Simulation summary

PET-MAD-S 1.6+D3(BJ) (machine-learned potential) predicts that Bi$_{4}$Te$_{3}$SSe$_{2}$ [Pm] (-2% uniaxial strain along [001]) has a volume per atom of 31.0 Å3/atom. As measured, GaN (P63mc) has a volume of 11.52 Å³/atom (diffraction). r2SCAN gives hexagonal GaN a volume per atom of 11.4 Å3/atom.